Calculated properties

r²SCAN run on Nb4FeGe (P4/mcc) finished: largest atomic moment = 1.79 μB, magnetisation = 0.00 T, size of the spin polarisation at Fermi level = 0.0 %, lead of parallel spins over the best other order = -11 meV per magnetic atom
r²SCAN run on U5P2S3 (R-3m) finished: largest atomic moment = 2.26 μB, magnetisation = 0.69 T, size of the spin polarisation at Fermi level = 17 %, lead of parallel spins over the best other order = 11 meV per magnetic atom
GGA-PBE run on UPdGa (P-62m) finished: largest atomic moment = 1.99 μB, magnetisation = 0.45 T, size of the spin polarisation at Fermi level = 72 %, lead of parallel spins over the best other order = 5 meV per magnetic atom
r2SCAN+U run on Ti2VO5 (Cmcm) finished: largest atomic moment = 1.80 μB, magnetisation = 0.38 T, size of the spin polarisation at Fermi level = 100 %, lead of parallel spins over the best other order = 26 meV per magnetic atom
r²SCAN run on CaFe3O5 (C2/m) (remark: the magnetic order is undecided) finished: largest atomic moment = 3.69 μB, magnetisation = 0.00 T, size of the spin polarisation at Fermi level = 0.0 %, lead of parallel spins over the best other order = -172.7 meV per magnetic atom; vs experimental value: CaFe3O5 (Cmcm): ordered moment = 3.792 μB (for Fe, 5 K, neutron powder diffraction)
r²SCAN run on PdO (Fm-3m) finished: largest atomic moment = 0.98 μB, magnetisation = 0.00 T, lead of parallel spins over the best other order = -153 meV per magnetic atom
r²SCAN run on RbEuCl3 (Pnma) finished: largest atomic moment = 6.87 μB, magnetisation = 0.49 T, lead of parallel spins over the best other order = 1 meV per magnetic atom
GGA-PBE run on Cs2IrF6 (P-3m1) finished: largest atomic moment = 0.50 μB, magnetisation = 0.00 T, lead of parallel spins over the best other order = -3 meV per magnetic atom
GGA-PBE run on MnC2O5 (Fdd2) finished: largest atomic moment = 3.97 μB, magnetisation = 0.00 T, lead of parallel spins over the best other order = -10 meV per magnetic atom
r2SCAN+rVV10 run on ZnCoS2 (Pna21) finished: largest atomic moment = 2.25 μB, magnetisation = 0.00 T, lead of parallel spins over the best other order = -110 meV per magnetic atom
r2SCAN+rVV10 run on Eu3Ge5 (P-62m) finished: largest atomic moment = 6.76 μB, magnetisation = 0.00 T, size of the spin polarisation at Fermi level = 0.0 %, lead of parallel spins over the best other order = -11 meV per magnetic atom
GGA-PBE run on Fe3Sn2Sb (P6/mmm) finished: largest atomic moment = 2.23 μB, magnetisation = 0.00 T, size of the spin polarisation at Fermi level = 0.0 %, lead of parallel spins over the best other order = -2 meV per magnetic atom
r2SCAN+U run on MnTi5Sb2O16 (Pmmm) finished: largest atomic moment = 4.02 μB, magnetisation = 0.00 T, lead of parallel spins over the best other order = -6 meV per magnetic atom
r2SCAN+rVV10 run on Mn4P2S (I-4m2) finished: largest atomic moment = 4.07 μB, magnetisation = 0.00 T, lead of parallel spins over the best other order = -230 meV per magnetic atom
GGA-PBE run on Ti2MnCo3Sb3 (Imm2) finished: largest atomic moment = 3.31 μB, magnetisation = 0.23 T, size of the spin polarisation at Fermi level = 100 %, lead of parallel spins over the best other order = 7 meV per magnetic atom
r2SCAN+rVV10 run on CoCrO4H2 (P-3m1) finished: largest atomic moment = 2.36 μB, magnetisation = 0.00 T, lead of parallel spins over the best other order = -54 meV per magnetic atom
r2SCAN+U run on Sr3CoPdO5 (C2/c) finished: largest atomic moment = 2.43 μB, magnetisation = 0.00 T, lead of parallel spins over the best other order = -24 meV per magnetic atom
r²SCAN run on Li2CuCrO4 (Imma) finished: largest atomic moment = 2.26 μB, magnetisation = 0.17 T, size of the spin polarisation at Fermi level = 100 %, lead of parallel spins over the best other order = -140 meV per magnetic atom
r²SCAN run on MnNi4P (Cmcm) finished: largest atomic moment = 3.48 μB, magnetisation = 0.83 T, size of the spin polarisation at Fermi level = 45 %, lead of parallel spins over the best other order = 25 meV per magnetic atom
r²SCAN run on Bi4CuCoO8 (P2/c) (remark: the magnetic order is undecided) finished: largest atomic moment = 0.92 μB, magnetisation = 0.00 T, lead of parallel spins over the best other order = 0.0 meV per magnetic atom
r2SCAN+U run on Hg2Ni3F12 (R-3) finished: largest atomic moment = 1.74 μB, magnetisation = 0.00 T, lead of parallel spins over the best other order = -1 meV per magnetic atom
GGA-PBE run on NaTl2MoF6 (Fm-3m) finished: largest atomic moment = 1.69 μB, magnetisation = 0.00 T, lead of parallel spins over the best other order = 0.0 meV per magnetic atom
r²SCAN run on CsCoO2 (Cmcm) finished: largest atomic moment = 1.56 μB, magnetisation = 0.00 T, lead of parallel spins over the best other order = -116 meV per magnetic atom; vs experimental value: CsCoO2 (Cmce): ordered moment = 2.628 μB (for Co, 300 K, neutron powder diffraction)
r2SCAN+U run on Li2NiF5 (P-1) finished: largest atomic moment = 0.89 μB, magnetisation = 0.00 T, lead of parallel spins over the best other order = -70 meV per magnetic atom
r2SCAN+U run on Cs2MnFeO4 (I-4) finished: largest atomic moment = 3.70 μB, magnetisation = 0.08 T, lead of parallel spins over the best other order = -137 meV per magnetic atom
r2SCAN+rVV10 run on tetragonal K2ReCl6 (P4/mnc) finished: largest atomic moment = 1.82 μB, magnetisation = 0.00 T, lead of parallel spins over the best other order = -15 meV per magnetic atom; vs experimental value: K2ReCl6 (Fm-3m): ordered moment = 2.6 μB (for Re, neutron diffraction)
r2SCAN+U run on CrVO4 (Cmm2) finished: largest atomic moment = 2.32 μB, magnetisation = 0.00 T, lead of parallel spins over the best other order = -11.5 meV per magnetic atom; vs experimental value: CrVO4 (Cmcm): ordered moment = 2.1 μB (powder, for Cr, 4.2 K, low-resolution neutron diffraction)
r²SCAN run on MoMnP (P-62m) finished: largest atomic moment = 2.52 μB, magnetisation = 0.00 T, size of the spin polarisation at Fermi level = 0.0 %, lead of parallel spins over the best other order = -112.2 meV per magnetic atom
r²SCAN run on Mn5CuAu3 (C2) finished: largest atomic moment = 4.02 μB, magnetisation = 0.00 T, size of the spin polarisation at Fermi level = 0.0 %, lead of parallel spins over the best other order = -314 meV per magnetic atom
r2SCAN+U run on Tl3CoCl6 (R-3) finished: largest atomic moment = 2.58 μB, magnetisation = 0.09 T, size of the spin polarisation at Fermi level = 67 %, lead of parallel spins over the best other order = 49 meV per magnetic atom
r²SCAN run on SrRhF7 (P-1) finished: largest atomic moment = 0.97 μB, magnetisation = 0.00 T, lead of parallel spins over the best other order = -2 meV per magnetic atom
r2SCAN+U run on Sr2CrRhO6 (Cmc21) finished: largest atomic moment = 1.88 μB, magnetisation = 0.09 T, size of the spin polarisation at Fermi level = 100 %, lead of parallel spins over the best other order = 22.9 meV per magnetic atom